NiCo2Si6 in P-3m1 | SevenNet-l3i5 (machine-learned potential) | heat of formation -0.47 eV/atom
Hf2ZrGeO8 in C222 | PBEsol | CBM effective mass 1.24 m₀
BiSbSe3, nanosheet, in-plane εxx = εyy = -1% | PBEsol | strain-induced change in total energy 1.827 meV/atom | mean in-plane 2D stress (positive = tensile) -0.933 N/m
Fe3Sn in P63/mmc, ↑↓↑↓ spin stacking of (0001) planes | RPBE | magnetization M 0.00 μ_B/atom; vs expt.: Fe3Sn (P63/mmc): net moment = 1.7 μB/atom (at 2 K, by SQUID magnetometry, on a single crystal)